Compound & Space group & Case & Functional & Remark & Result & measured \\
\hline
AsS$_{2}$ & P2$_{1}$ & Mo$_{\mathrm{S}}$ (site 8 of 8), sublattice concentration 1/16 & HSE06 & - & theoretical max. energy gap near E$_{F}$ 1.240 eV; theoretical HOMO-LUMO gap 1.240 eV & - \\
germanium telluride & - & neutral Ge$_{\mathrm{Te}}$ in a sheet, calculated in a cell of 32 atoms & SOGGA & - & theoretical max. energy gap near E$_{F}$ 0.866 eV; theoretical HOMO-LUMO gap 0.866 eV & - \\
PbMgSSe & P2/m & neutral Pb$_{\mathrm{S}}$, calculated in a cell of 32 atoms & HSE06 & doubtful: the moment doesn't fit the electron count, so bands are partly filled on this k-mesh & theoretical max. energy gap near E$_{F}$ 0.430 eV; theoretical HOMO-LUMO gap 0.000 eV; total magnetic moment per cell 1.75 Bohr magnetons; maximum spin magnetic moment on a single atom 0.410 Bohr magnetons & - \\
Ga$_{2}$HgS$_{2}$Se$_{2}$ & P1 & - & DD-r2SCANH & - & theoretical max. energy gap near E$_{F}$ 2.467 eV; theoretical HOMO-LUMO gap 2.467 eV & - \\
iron(II) selenate & Pmn2$_{1}$ & N$_{\mathrm{O}}$ (site 1 of 3), dopant: N, 12.5% & HSE06 & not the ground state; doubtful & theoretical max. energy gap near E$_{F}$ 1.689 eV & - \\
lithium niobate-type magnesium titanate & - & Ga$_{\mathrm{Ti}}$, sublattice concentration 1/8 & TASK & - & theoretical max. energy gap near E$_{F}$ 4.145 eV; theoretical HOMO-LUMO gap 0.000 eV & undoped MgTiO3 (R-3): band gap 3.7 eV (298 K) \\
Sn$_{3}$GeSe$_{4}$ & Pm & - & LDA & - & theoretical max. energy gap near E$_{F}$ 0.521 eV; theoretical HOMO-LUMO gap 0.521 eV & - \\
Al2BP2As & I-4m2 & - & HSEsol & - & theoretical max. energy gap near E$_{F}$ 1.307 eV; theoretical HOMO-LUMO gap 1.307 eV & - \\
strontium metasilicate & Pm$\bar{3}$m & neutral F$_{\mathrm{i}}$, calculated in a cell of 40 atoms & HSE06 & - & theoretical max. energy gap near E$_{F}$ 3.402 eV; theoretical HOMO-LUMO gap 3.402 eV; total magnetic moment per cell 1 Bohr magnetons; maximum spin magnetic moment on a single atom 0.450 Bohr magnetons & - \\
Ag$_{2}$BaGeSe$_{4}$ & I222 & As$_{\mathrm{Se}}$, sublattice concentration 1/16 & HSE06 & - & theoretical max. energy gap near E$_{F}$ 0.793 eV; theoretical HOMO-LUMO gap 0.000 eV & undoped Ag2BaGeSe4 (I222): band gap 1.57 eV (298 K, diffuse reflectance) \\
paraelectric barium aluminate & - & Pb$_{\mathrm{Al}}$, dopant: Pb, 25% & LDA & doubtful: the moment doesn't fit the electron count, so bands are partly filled on this k-mesh & theoretical max. energy gap near E$_{F}$ 2.378 eV; theoretical HOMO-LUMO gap 0.000 eV & BaAl2O4 (P63): optical gap 6.5 eV (roughly, at 10 K, by ultraviolet excitation spectroscopy, on a powder) \\
arsenic trioxide & - & Si$_{\mathrm{As}}$ (site 2 of 2) in a sheet, sublattice concentration 1/8 & HSE06 & - & theoretical max. energy gap near E$_{F}$ 2.992 eV; theoretical HOMO-LUMO gap 2.992 eV; total magnetic moment per cell 1 Bohr magnetons; maximum spin magnetic moment on a single atom 0.135 Bohr magnetons & - \\
SnPb$_{7}$S$_{6}$Se$_{2}$ & P$\bar{1}$ & neutral Vac$_{\mathrm{Pb}}$ (next to 3 S and 3 Se), calculated in a cell of 32 atoms & HSE06 & - & theoretical max. energy gap near E$_{F}$ 0.992 eV; theoretical HOMO-LUMO gap 0.992 eV & - \\
LaYO3 & P6/mmm & N substituting for O, 1 in 18 & r2SCAN0 & - & theoretical max. energy gap near E$_{F}$ 3.787 eV; theoretical HOMO-LUMO gap 3.787 eV; total magnetic moment per cell 1 Bohr magnetons; maximum spin magnetic moment on a single atom 0.788 Bohr magnetons & - \\
Ca$_{5}$As$_{4}$P$_{4}$ & C2/m & - & GW (G0W0 from PBEsol) & - & theoretical max. energy gap near E$_{F}$ 1.707 eV; theoretical HOMO-LUMO gap 1.707 eV & - \\
CsICl$_{6}$ & R$\bar{3}$m & neutral Vac$_{\mathrm{Cs}}$, calculated in a cell of 32 atoms & vdW-DF3-opt1 & - & theoretical max. energy gap near E$_{F}$ 2.313 eV; theoretical HOMO-LUMO gap 0.000 eV & - \\